First-principles data

CaTe3O8 [P42/m] | DD-r²SCANH with spin-orbit coupling | calculated band gap: 4.40 eV
O3 P1 Rb1 [Pnma, No. 62] | r²SCAN+rVV10 | calculated band gap: 5.61 eV
Ir1 Ti5 [Cmmm, No. 65] | r²SCAN+D4 | calculated band gap: 0.00 eV
Ca4TiN4 [P-1] | HSE | calculated band gap: 2.51 eV
CsZnScS3 [Cmcm] | DD-r²SCANH with spin-orbit coupling | calculated band gap: 3.79 eV
Ca3 Ir2 O9 [R-3c, No. 167] | HSE | calculated band gap: 2.08 eV
As1 In1 Mg2 N4 [Pmn21, No. 31] | DD-r²SCANH with spin-orbit coupling | calculated band gap: 3.59 eV
Ag1 Sb1 Te1 [C2/m, No. 12] | HSE | calculated band gap: 0.00 eV
ilmenite-type ZnTiO3 [R-3, No. 148] | r²SCANh | calculated band gap: 4.46 eV; vs expt.: band gap 3.1 eV
Al1 Na1 P2 S6 [Fdd2, No. 43] | HSE | calculated band gap: 3.71 eV
P8 Sr5 [C2/m, No. 12] | r²SCAN | calculated band gap: 1.41 eV
trigonal Te [P3121] | HSE | calculated band gap: 0.60 eV; vs expt.: band gap 0.33 eV (hexagonal)
Li1 O4 P1 Zn1 [Pna21, No. 33], start: r²SCAN | GW (G0W0@r²SCAN) | calculated band gap: 7.80 eV
Cu2ZnIn2S5 [Cm] | HSE | calculated band gap: 1.17 eV
alpha-Bi2O2(SeO3) [Aem2] | r²SCAN+D4 | calculated band gap: 3.41 eV
N3 Sc4 Zn1 [P63/mmc, No. 194] | r²SCAN | calculated band gap: 0.00 eV
Zn2SiO4 [I-42d] | HSE | calculated band gap: 4.74 eV; vs expt.: Zn2SiO4 (willemite, R-3): band gap 5.4 eV
B1 Li3 O3 [P21/c, No. 14] | DD-RSH-CAM | calculated band gap: 10.07 eV
m-LaVO4 | DD-r²SCANH with spin-orbit coupling | calculated band gap: 6.10 eV; vs expt.: band gap 3.5 eV (monoclinic monazite, powder)
SrO2 [I4/mmm] | DD-r²SCANH with spin-orbit coupling | calculated band gap: 6.41 eV
B6 In1 Ni2 Y4 [R-3m, No. 166] | r²SCAN | calculated band gap: 0.00 eV
Ge1 K2 Te4 Zn1 [I-42m, No. 121] | HSE | calculated band gap: 1.11 eV
Ba3 O6 Sc2 [I4/mmm, No. 139] | an optimally tuned hybrid with spin-orbit coupling | calculated band gap: 4.13 eV
Ag1 As1 Se1 [Pnma, No. 62] | r²SCAN | calculated band gap: 0.00 eV
takedaite (Ca3(BO3)2) | HSE | calculated band gap: 6.75 eV
L-Mg2NF | r²SCAN | calculated band gap: 2.91 eV
Ag2 Al1 B1 S4 [I-4, No. 82] | HSE | calculated band gap: 3.24 eV
Ga1 O4 Ta1 [C2/m, No. 12] | DD-RSH-CAM with spin-orbit coupling | calculated band gap: 7.34 eV; vs expt.: Ga1 O4 Ta1 (P2/c): band gap 4.61 eV (powder, diffuse reflectance)
Gd2 O5 Si1 [C2/c, No. 15] | HSE | calculated band gap: 6.30 eV; vs expt.: Gd2 O5 Si1 (monoclinic, P21/c): band gap 5.95 eV (single crystal)
PbAl2O4 [Ama2] | HSE | calculated band gap: 5.27 eV
MgV2Mo2S8 [Imm2] | HSE | calculated band gap: 1.40 eV
Ba3 O8 P2 [R-3m, No. 166] | r²SCAN+rVV10 | calculated band gap: 5.96 eV